DD-r²SCANH with spin-orbit coupling run on HgP4Sn2Zn in No. 121 finished: calculated energy gap = 0.71 eV
GGA-PBEsol run on FNaO3Sr3 in No. 217 finished: net spin moment = 0.00 μB per atom
r²SCAN run on BCo2Mn(021) surface in No. 62 finished: surface energy per unit area = 2.71 J m-2
r²SCAN+U run on F8Fe7Mg4O32S8V in No. 2 finished: bulk modulus B0 = 70 GPa
r²SCAN run on CuLaMg in No. 189 finished: shear modulus = 15 GPa, modulus of elasticity in tension = 42 GPa
r²SCAN run on Sc15VFeRu8Pt7 in R3m finished: ΔHf = -0.88 eV atom⁻¹
HSE run on CuInS2 (copper indium disulfide) in No. 33 finished: ΔHf = -0.63 eV atom⁻¹ [expt.: CuInS2 (I-42d): formation enthalpy -221.7 kJ/mol]
r²SCAN+rVV10 run on CaPbS2 in R-3m finished: mean atomic volume = 24.7 Å^3/atom
r²SCAN+U run on Ba4Co3IO12 in No. 204 finished: mean atomic volume = 13.5 Å^3/atom
r²SCAN+rVV10 run on B4Cd2Ti3 in No. 164 finished: ΔHf = -0.77 eV atom⁻¹
r²SCAN run on N6Ti5 in No. 143 finished: net spin moment = 0.00 μB per atom
a learned potential (on structures that it relaxed and DFT didn't) run on HgO7Zn6 in No. 146, ion: Cu, by: interstitial, directions: 1 finished: MLFF-predicted migration energy Em of Cu_i along the easiest route = 1.45 eV